First-principles data

compound, space group, system, theory, remark, result, experiment
Ag7Cu3, C2/m, at 12 GPa, r2SCAN meta-GGA, -, largest Ag–ligand distance in the first coordination shell 2.920 Å; volumetric change -7.989 %, -
CIF3, Cmc21, -0.75% biaxial strain in the (010) plane, SevenNet-0+D3(BJ) (machine-learned potential), -, average volume per atom 20 Å³/atom, -
Ta2O5 (tantala), #65, -, r2SCAN meta-GGA, -, calculated bandgap 2.7 eV, "Ta2O5 (Amm2): band gap = 4.0 eV (powder, diffuse reflectance)"
Ta2NbVC3, #8, -, PET-OMat-S (machine-learned potential), -, average volume per atom 12 Å³/atom, -
MgCo2Pb, #123, -, DFT-LDA, without LO-TO splitting, maximum zone-center phonon frequency (no LO-TO splitting) 309 1/cm, -
AgCu2AsTe3S, #8, -, MACE-MPA-0 (machine-learned potential), -, lowest q = 0 optical phonon frequency ν_opt (minus sign if imaginary) 37.66 1/cm, -
Bi2Ge3O9, #176, "(0001) biaxial strain, ε = +1%", DFT (PBEsol), -, "calculated direct gap E_g,dir 2.961 eV", -
PtCuAl, #74, at 2.5 GPa, DFT (PBEsol), -, density of states N(E) averaged over approximately E_F ± 0.2 eV 0.373 states/eV per atom, -
Ca2Al3GaTe8, #5, -, PBEsol0, -, calculated bandgap 3.4 eV, -
CaCo2P2, #139, -, optPBE-vdW, -, average volume per atom 14 Å³/atom, -
CsGeBiCl6, #149, -, DFT (PBEsol), -, calculated density 3.253 g/cm3; avg. NN distance r_NN 2.756 Å; lattice parameter a 6.960 Å; c 7.631 Å; avg. NN distance at the Cl site (2 neighbors) 2.688 Å, -
Mn2MoS2Se4, #156, -, r2SCAN meta-GGA, -, density of states N(E) averaged over approximately E_F ± 0.2 eV 0.217 states/eV per atom; spin polarisation near the Fermi level 96.97 %; largest local spin magnetic moment μ_spin 3.414 Bohr magnetons, -
CuZnAs, #186, -, WC, -, density of states N(E) averaged over approximately E_F ± 0.2 eV 0.095 states/eV per atom, -
AlNb2Mo, #71, -, DFT (PBEsol), -, bulk elastic modulus 180 GPa, -
ZrTa2Fe3, #123, without spin polarization, DFT (PBEsol), -, density of states N(E) averaged over approximately E_F ± 0.4 eV 1.097 states/eV per atom; ΔE relative to the FM-initialized calculation 48.20 meV per Fe atom, -
GeSi5, #164, under uniaxial strain of -1% in the [0001] direction, GLLB-SC, -, CBM effective mass 0.28 m₀, -